Calculations on monoclinic C16H12Cl4N2O2 (space group C2/c, no. 15) with r2SCAN+SOC yield a r²SCAN bandgap including SOC of 1.82 eV.

With r2SCAN+SOC, we obtain for monoclinic BaCa2F6 (space group C2/m, no. 12) a r²SCAN bandgap including SOC of 7.03 eV.

With r2SCAN+SOC, we obtain for triclinic C8H20Ga2O2 (space group P-1, no. 2) a r²SCAN bandgap including SOC of 5.04 eV.

Calculations on NbBr3F6 (space group P-1) with r2SCAN+SOC yield a r²SCAN bandgap including SOC of 1.92 eV.

With r2SCAN+SOC, we obtain for Y2TeO6 (space group P321) a r²SCAN bandgap including SOC of 4.07 eV.

With r2SCAN+SOC, we obtain for orthorhombic CuPdGaO4 (space group Imma, no. 74) a r²SCAN bandgap including SOC of 0.17 eV.

Calculations on monoclinic BaAu2GeSe2S2 (space group C2, no. 5) with r2SCAN+SOC yield a r²SCAN bandgap including SOC of 0.91 eV.

Calculations on AgH3C5O3S (space group P-1) with r2SCAN+SOC yield a r²SCAN bandgap including SOC of 2.79 eV.

Calculations on trigonal Sr3Cu2Cd2P4 (space group P-3m1, no. 164) with r2SCAN+SOC yield a r²SCAN bandgap including SOC of 0.49 eV.

Calculations on tetragonal Ca4Sb2S (space group I4/mmm, no. 139) with r2SCAN+SOC yield a r²SCAN bandgap including SOC of 1.05 eV.

With r2SCAN+SOC, we obtain for TlAg2GaSe4 (space group I-4) a r²SCAN bandgap including SOC of 0.09 eV.

With r2SCAN+SOC, we obtain for triclinic CsLi4NbO5 (space group P-1, no. 2) a r²SCAN bandgap including SOC of 4.21 eV.

With r2SCAN+SOC, we obtain for Tl2InGaI4 (space group P2/m) a r²SCAN bandgap including SOC of 1.32 eV.

With r2SCAN+SOC, we obtain for triclinic NaZn2(SO3)2(OH)·H2O (space group P-1, no. 2) a r²SCAN bandgap including SOC of 5.10 eV.

Calculations on rhombohedral CsClF6 (space group R-3m, no. 166) with r2SCAN+SOC yield a r²SCAN bandgap including SOC of 3.49 eV.

With r2SCAN+SOC, we obtain for orthorhombic RbTl2HCl4 (space group Fmm2, no. 42) a r²SCAN bandgap including SOC of 2.79 eV.

Calculations on Cu3AsS4 (space group Pmn21) with r2SCAN+SOC yield a r²SCAN bandgap including SOC of 0.16 eV. In experiments on it, the band gap is 1.28 eV (powder, diffuse reflectance absorption edge).

Calculations on Lu2MgSe4 (space group Fd-3m) with r2SCAN+SOC yield a r²SCAN bandgap including SOC of 1.73 eV.

With r2SCAN+SOC, we obtain for trigonal Sb2Se2BrCl (space group P3m1, no. 156) a r²SCAN bandgap including SOC of 0.89 eV.

With r2SCAN+SOC, we obtain for cubic TiTcIrSn (space group F-43m, no. 216) a r²SCAN bandgap including SOC of 0.17 eV.

Calculations on In2Ge2O7 (space group Fd-3m) with r2SCAN+SOC yield a r²SCAN bandgap including SOC of 2.07 eV. When In2Ge2O7 (C2/m) is measured, the band gap is 4.43 eV.

With r2SCAN+SOC, we obtain for monoclinic AgPbBrCl2 (space group P21/m, no. 11) a r²SCAN bandgap including SOC of 2.36 eV.

With r2SCAN+SOC, we obtain for C10H6N2O6Re2 (space group P21/m) a r²SCAN bandgap including SOC of 2.06 eV.

Calculations on BaMg2Bi2 (space group P-3m1) with r2SCAN+SOC yield a r²SCAN bandgap including SOC of 0.50 eV.